Computed values

Calculations on the palladium boride Pd₂B (Pbcn, orthorhombic) with DFT-r2SCAN yield a volume of 13 Å³ per atom. In the lab, Pd2B (Pnnm) shows a volume of 12.47 Å³/atom (diffraction).

With r2SCAN0, we obtain for calcite-type GaBO3 (R-3c) a volume of 8 Å³ per atom. Experiment gives GaBO3 (R-3c) a volume of 8.53 Å³/atom (100 K, diffraction).

With DFT-r2SCAN, we obtain for In₂Tl₂Na₂RbI₇ (I4/mmm, tetragonal) a volume of 42 Å³ per atom.

With DFT-r2SCAN, we obtain for the hafnium gallium lead nitride Hf₄GaPb₂N₂ (P6̄m2, hexagonal) a volume of 19 Å³ per atom.

Calculations on the sodium magnesium niobium oxide Na₂MgNb₄O₈ (P2/m, monoclinic) with DFT-r2SCAN yield a volume of 11 Å³ per atom.

With DFT-r2SCAN, we obtain for the Th-Cu compound ThCu₅ (F4̄3m, cubic) a volume of 15 Å³ per atom.

With r2SCAN+rVV10, we obtain for Te₁₆O₃₃ (P1, triclinic) a volume of 15 Å³ per atom.

With r2SCAN+U, we obtain for the copper chromium molybdenum oxide CuCrMo₂O₈ (P1̄, triclinic) a volume of 15 Å³ per atom.

Calculations on KHf2Au3Ga3 (P-6m2) with DFT-r2SCAN yield a volume of 21 Å³ per atom.

Calculations on HfNbO4 (P21/c) (no spin) with DFT-r2SCAN yield a volume of 12 Å³ per atom.

With DFT-r2SCAN, we obtain for the magnesium cobalt tin germanide Mg₂Co₂SnGe (P4/nmm, tetragonal) a volume of 17 Å³ per atom.

Calculations on CuSc₂LiRb₄P₄ (Pmm2, orthorhombic) with r2SCAN+rVV10 yield a volume of 31 Å³ per atom.

With r2SCAN+rVV10, we obtain for the cesium rubidium palladium germanide CsRbPdGe₂ (Pmma, orthorhombic) a volume of 33 Å³ per atom.

Calculations on the barium gadolinium bismuth telluride Ba₂Gd₅Bi₂Te₅ (I4/mmm, tetragonal) with DFT-r2SCAN yield a volume of 34 Å³ per atom.

Calculations on AlCa₃NaAs₂Se₂ (P2₁/c, monoclinic) with r2SCAN+rVV10 yield a volume of 24 Å³ per atom.

Calculations on the Co-Pd compound Co₃Pd (P4/nmm, tetragonal) with DFT-r2SCAN yield a volume of 12 Å³ per atom.